Computed values

Crystal	Symmetry	Functional	Volume [A^3/atom]	measured
In2PAs	Pmm2	PET-OMAD-S (machine-learned potential)	26.8	-
HfTi$_2$N$_3$	P$\bar{3}$m1	PET-MAD-S 1.6 (machine-learned potential)	10.3	-
LiGaO$_2$	Cmmm	vdW-DF-cx	11.5	LiGaO2 (Pna21): volume = 10.75 Å³/atom (diffraction)
simple cubic Si	-	PBE	16.3	Si (Fd-3m): volume = 20.02 Å³/atom (diffraction)